Task: estimate the GGA-PBEsol result for 3R-CuRhO₂.
Answer: unit-cell parameter a 3.071 Å, unit-cell edge length c 16.95 Å, crystal density 7.143 g cm⁻³, mean nearest-neighbor separation 1.879 Å, minimum distance from Rh to its nearest neighbors 2.034 Å and longest Rh–neighbour distance in the first coordination sphere 2.034 Å
When it is measured, a = 3.082, c = 17.094 Å (powder X-ray diffraction at room temperature).

Task: estimate the AM05 result for InTiCN (P4/mmm, no. 123).
Answer: calculated electronic band gap 0.00 eV

Q: What does GGA-PBEsol give for BaSrTi₂O₆ (P4/mmm, no. 123) (+1.2% biaxial strain in the (110) plane)?
A: The elastic strain energy is 3.541 meV per atom and the avg. in-plane stress (+ = tension) is 4.027 GPa.

Task: estimate the PET-OMat-S (machine-learned potential) result for a free-standing 2D crystal of InGaSe₂ (remark: without LO-TO splitting).
Answer: highest-frequency Γ mode without LO–TO splitting 253 cm⁻¹

Task: estimate the GGA-PBEsol result for CdZnSn₂O₆ (R3, no. 146) (remark: doubtful).
Answer: static ε_r 13.7

Q: What does GGA-PBE give for a free-standing 2D crystal of GeBiInTe₄ (remark: doubtful)?
A: The IP is 5.17 eV.

Q: What does PBE+SOC give for NaLiMg₂Pd₂H₆ (P3̄m1, no. 164)?
A: The density of states within about 0.4 eV of the Fermi energy is 0.120 states/eV per atom.

Task: estimate the GGA-PBEsol result for HfSiO₄ (Cmmm, no. 65).
Answer: VRH shear modulus G 138.0 GPa, VRH Young's modulus 351.7 GPa, Poisson's ratio (Voigt–Reuss–Hill average) 0.274, polycrystalline longitudinal sound velocity 7.731 km/s and polycrystalline shear wave velocity 4.315 km/s
Experimentally, HfSiO4 (I41/amd) has a Young's modulus of 297 GPa (powder, nanoindentation).

Task: estimate the DFT-LDA result for InBAl₂P₄ (Pm, no. 6).
Answer: formation enthalpy -0.29 eV/atom

Q: What does GGA-PBEsol give for HfZrGe₂O₈ (P422, no. 89) (+2.4% biaxial strain in the (001) plane, other dimensions held)?
A: The mean nearest-neighbor separation is 1.878 Å, the minimum distance from Ge to its nearest neighbors is 1.808 Å and the longest Ge–neighbour distance in the first coordination sphere is 1.808 Å.

Task: estimate the SevenNet-0 (machine-learned potential) result for cubic ZrO₂.
Answer: B_0 226 GPa
When ZrO2 (cubic, Fm-3m) is measured, the bulk modulus is 239 GPa (film, nanostructure, nanocrystalline, 5-10 nm grains, stabilizer-free, derived from indentation, nanoindentation).

Task: estimate the PBE+D3(BJ) result for InGaS₂ (P6̄m2, no. 187).
Answer: directionally averaged hole effective mass (harmonic mean) 0.353 m_e, VRH shear modulus G 18.97 GPa, VRH Young's modulus 47.56 GPa, single-crystal elastic constant C11 89.73 GPa and single-crystal elastic constant C12 26.99 GPa

Task: estimate the DFT-LDA result for PbTiCSn (Pmm2, no. 25) (remark: doubtful).
Answer: average v_F 3.949 10⁵ m/s

Q: What does GGA-PBEsol give for CoMn (Pm-3m)?
A: The density of states within about 0.2 eV of the Fermi energy is 0.909 states/eV per atom, the average v_F is 2.959 10⁵ m/s, the electron spin polarization in an energy window around E_F is 80.34 % and the maximum local spin moment is 2.733 μB.

Task: estimate the GGA-PBEsol result for AlAgSTe (Pmm2, no. 25).
Answer: formation enthalpy -0.31 eV/atom

Q: What does PBE+D3(BJ) give for InSbSe₂Te (R3m, no. 160) (on the lattice of BiSbSe2Te)?
A: The VRH shear modulus G is 8.68 GPa, the VRH Young's modulus is 23.11 GPa, the single-crystal elastic constant C11 is 61.94 GPa, the single-crystal elastic constant C12 is 29.32 GPa and the single-crystal elastic constant C13 is 12.17 GPa.

Q: What does GGA-PBEsol give for LiAlS2 (P3m1) (-3% biaxial strain in the (0001) plane)?
A: The volume is 18.8 Å³ per atom.

Q: What does HSE06@PBE give for MgF2 (P63/mmc)?
A: The calculated direct band gap is 8.039 eV.
As measured, MgF2 (P42/mnm) has a band gap of 12.4 eV (reflectance).

Q: What does SevenNet-l3i5 (machine-learned potential) give for layered perovskite Sr₂Nb₂O₇ (Cmc2₁, no. 36)?
A: The formation enthalpy is -2.86 eV/atom.

Q: What does GGA-PBE give for InGa₂AlO₆ (R3, no. 146) (-1.5% biaxial strain in the (0001) plane, other dimensions held)?
A: The calculated direct band gap is 2.774 eV.

Q: What does GGA-PBEsol give for GaAlSb₂ (Cm, no. 8)?
A: The volume is 29.0 Å³ per atom.

Q: What does GGA-PBEsol give for InAlS3 (P63/mmc) (+1% uniaxial strain along [11-20], other dimensions held) (remark: without LO-TO splitting)?
A: The highest-frequency Γ mode without LO–TO splitting is 439 cm⁻¹.

Task: estimate the PET-MAD-S 1.6 (machine-learned potential) result for GaAlNAs (R3m, no. 160).
Answer: formation enthalpy -0.22 eV/atom

Q: What does LAK give for In2PSb (P-4m2) (P-4m2 order with 67% unlike pairs) (remark: doubtful: it includes the strain energy of another functional's geometry)?
A: The ΔE vs. Pmm2 order is 4.891 meV per atom.